RPA@PBEsol run on Au2Mn in I4/mmm (remark: doubtful: it includes the strain energy of another functional's geometry) finished: ΔEf = -0.27 eV per atom
LDA run on Ga5Al3PSb7 in Pmm2 finished: ΔEf = -0.16 eV per atom
vdW-DF run on NbPt3S8 in C2/m finished: near-Fermi-level density of states (DOS, window half-width ≈ 0.4 eV) = 0.264 states/eV per atom
r²SCAN run on C6H8O4 in P1, at 2 GPa (remark: doubtful) finished: average electron effective mass = 2.56 m0
PET-OMAD-S (machine-learned potential) run on Ba3PtPd8 in R-3m finished: second-order elastic constant C44 = 37.92 GPa, polycrystalline Poisson's ratio ν (Hill average) = 0.343, polycrystalline longitudinal sound velocity = 3.765 km s⁻¹, polycrystalline shear wave velocity = 1.839 km s⁻¹, elastic-constant Debye temperature TD = 227.5 K
HSE12 run on Zr3AlO in Cmcm, biaxially strained by +1% in the (001) plane finished: near-Fermi-level density of states (DOS, window half-width ≈ 0.2 eV) = 0.377 states/eV per atom, energy relative to the unstrained structure = 2.793 meV/atom, mean in-plane stress (negative in compression) = 2.600 GPa
PET-OMat-S (machine-learned potential) run on AgCoRhF6 in P312 (remark: without LO-TO splitting) finished: highest optical phonon frequency at Γ = 475 cm-1
HSE06 run on Nb2MoO8 in Cmm2 finished: calculated band-gap energy = 2.51 eV
r²SCAN run on V4AlSn in I422 finished: ΔEf = 0.17 eV per atom
MN15 run on InSeO3F in P-1 finished: calculated band-gap energy = 6.55 eV
rev-vdW-DF2 run on Sc3VRu4 in R-3m finished: near-Fermi-level density of states (DOS, window half-width ≈ 0.2 eV) = 0.576 states/eV per atom
PBEsol run on MgMnSe2 in P-4m2, biaxially strained by +2% in the (001) plane finished: mean atomic volume = 25.5 Å³/atom
PET-MAD-S 1.6 (machine-learned potential) run on Ir6ZnAl5 in Cmmm finished: bulk modulus = 217 GPa
PBEsol run on MgSn3PbSe5 in Cm, -0.5% uniaxial strain along [001] finished: energy relative to the unstrained structure = 0.101 meV/atom, σ (uniaxial, tension positive) = -0.224 GPa
MACE-MPA-0 (machine-learned potential) run on Sc2Hf5ZrN8 in I4/mmm, biaxially strained by -3% in the (110) plane finished: mean atomic volume = 11.1 Å³/atom
HSE06+D3 run on C8H10 in Pbca, biaxially strained by -1.5% in the (100) plane (remark: doubtful: two programs disagree under rVV10) finished: mean atomic volume = 9.3 Å³/atom [experimental value: unstrained C8H10 (Pbca): volume = 9.77 Å³/atom (150 K, diffraction)]